Calculated properties

According to r2SCAN-L, orthorhombic Sb2Se3 (Pnma) has an E_form of -0.28 eV atom⁻¹. As measured, it has a formation enthalpy of -127.9 kJ/mol (powder, 298.15 K, direct-synthesis block calorimetry).